According to PET-OMAD-S (machine-learned potential), SrZn$_{5}$ (space group P6/mmm) has a mean atomic volume of 18 A^3/atom. In the lab, SrZn5 (Pnma) shows a volume of 19.59 Å³/atom (diffraction).
At the LDA level, ZnTe (space group F$\bar{4}$3m) shows a mean atomic volume of 28 A^3/atom. Measurements on it find a volume of 28.22 Å³/atom (diffraction).